Simulation summary

Crystal & Symmetry & Case & Functional & Remark & Result & experimental value \\
\hline
ordered MnSe₀.₅Te₀.₅ & P6̄m2 & +1.6% biaxial strain in (0001), no Poisson relaxation & PBE & doubtful & DOS within ~0.2 eV of EF 0.059 states/eV per atom & - \\
ordered HgTe₀.₅S₀.₅ & R3̄m & - & LDA & - & DOS within ~0.2 eV of EF 0.463 states/eV per atom; mean Fermi speed 6.056 10⁵ m/s & - \\
W₃PtSi₅ & Imm2 & at the lattice parameters of W₃GeSi₅ & PBE & - & average distance from each atom to its closest neighbor 2.587 angstrom; average Pt-site bond length (10 nearest neighbors) 2.673 angstrom & - \\
BaPbTi₂O₆ & P4mm & - & PBEsol & - & ΔEf -2.81 eV atom⁻¹ & - \\
MgCdS2 & R-3m & +0.75% biaxial strain in the (0001) plane & LDA & - & CBM effective mass 0.27 m₀ & - \\
CsCl-type CoSi & Pm-3m & - & revPBE & doubtful: it includes the strain energy of another functional's geometry & energy per atom referenced to the P213 structure 202.5 meV/atom & - \\
LuYAl₂O₆ & Pmma & Pmma ordering, 67% unlike pairs & SevenNet-l3i5 (machine-learned potential) & - & ΔEf -3.30 eV atom⁻¹ & - \\
PdFePt₃Ni₃ & P4̄m2 & - & PBE & - & ρ 14.21 g/cm³; average distance from each atom to its closest neighbor 2.601 angstrom; unit-cell parameter a 3.784 angstrom; length of lattice vector c 7.536 angstrom; average Pd-site bond length (12 nearest neighbors) 2.736 angstrom & - \\
ZrTiGe₄O₁₂ & C2 & - & MACE-MPA-0 (machine-learned potential) & - & lowest ω_opt(Γ) (< 0 if imaginary) 63.36 cm⁻¹ & - \\
rock-salt TiC & Fm-3m & at 4 GPa & LDA & - & V/N 9.5 A^3/atom & TiC (Fm-3m) at ambient pressure: volume 10.13 Å³/atom (diffraction) \\
D03 Fe3Ga & Fm-3m & spins ferromagnetic & LDA (VWN) & - & magnetic moment per atom 1.42 μB per atom & - \\
PtFe & R-3m & +1.5% shear strain between [0001] and [1-100] & PBE & - & calculated Eg 0.00 eV & unstrained PtFe (P4/mmm): band gap 0 eV (metallic, no gap) \\